Computed values

Calculations on pyroxene SrMnGe$_2$O$_6$ (pH: 7, window: pH) with a Pourbaix diagram (r2SCAN+U, with tabulated energies of ions and oxides) yield a driving force to decompose in water at pH 7 and 0.6 V of 0.10 eV per atom, a share of its atoms other than O and H that dissolve or leave as gas at pH 7 and 0.6 V of 100 % and a volume of the solids with oxygen that it turns into at pH 7 and 0.6 V, over its own of 0.0.